Within PBE, for the best-conducting or the mean polarisation, Na₃VPt₄ (I4̄3m) (wavelength: 633, thickness: 10) is found to have an energy of the lowest plasmon for the best-conducting or the mean polarisation of 8.53 eV.
ScSbTe (P4/nmm) was studied in phonons alone in PBEsol, at 300 K, where its mean free path of electrons at 300 K equals 13.6 nm.
Within PBEsol, Al₆Si₄Sb (R3̄c) is found to have a calculated band gap of 0.00 eV.
Within r2SCAN, Pm₂AuZn (P4/mmm) is found to have a formation energy of -0.62 eV per atom.
Within r2SCAN, CaPtGe (I4₁md) is found to have a density of 7.77 g/cm³, a cohesive energy of 4.85 eV/atom and a states at Fermi level of 0.424 per eV per atom.
otavite (CdCO₃) was studied in r2SCAN, where its net magnetic moment equals 0.00 μB per atom.
YBeSi (P6₃/mmc) was studied in PBEsol with the coupling to phonons, where its Sommerfeld coefficient γ equals 3.96 mJ/(mol K²).
LaAcTe (I4/mmm) was studied in PBEsol with the coupling to phonons, where its Sommerfeld coefficient γ equals 14.26 mJ/(mol K²).
Sr₂Pt (R3̄m) (pH: 7) was studied in a Pourbaix diagram (r2SCAN, with tabulated energies of ions and oxides), where its driving force to decompose in water at pH 7 and 1.23 V equals 4.85 eV per atom, its share of its atoms other than O and H that dissolve or leave as gas at pH 7 and 1.23 V equals 67 % and its volume of the solids with oxygen that it turns into at pH 7 and 1.23 V, over its own equals 0.3.
CsTa₂O₅F (I4̄m2) was studied in r2SCAN+rVV10, where its formation energy equals -3.16 eV per atom.
Zr₅Sb₃ (P6₃/mcm) was studied in r2SCAN, where its spin polarisation of the current, negative for the minority spin equals -20 %, its lowest plasma frequency of any direction equals 2.00 eV, its highest plasma frequency of any direction equals 3.21 eV, its resistivity times mean free path equals 25.6 10⁻¹⁶ Ω m², its resistivity times mean free path, along the best axis equals 17.2 10⁻¹⁶ Ω m² and its resistivity times mean free path, along the worst axis equals 33.7 10⁻¹⁶ Ω m².
ordered SrBiI₀.₅Cl₀.₅ (P4/nmm) was studied in rev-vdW-DF2, where its density equals 6.13 g/cm³ and its states at Fermi level equals 0.34 per eV per atom.
Within HSE06, Sc(CN₂)F (Amm2) is found to have an electronic permittivity of 3.75, a lowest optical vibration at Γ of 197 cm⁻¹ and a highest vibration at Γ, with the longitudinal shift of 2340 cm⁻¹.
Within HSE06, HgGa₂Se₄ (I4̄2m) is found to have a calculated least direct gap of 1.65 eV. Experimentally, HgGa2Se4 (thiogallate, I-4) has a smallest direct gap of 1.95 eV (300 K, optical).
Within G0W0@r2SCAN, NaScS₂ (R3̄m) is found to have a calculated band gap by G0W0 of 3.45 eV.
Within HSE06, TiO₂(B) (C2/m) is found to have a calculated band gap of 4.35 eV. In experiments on TiO2 (C2/m), the band gap is 3.0 eV (TiO2 (B), n-type).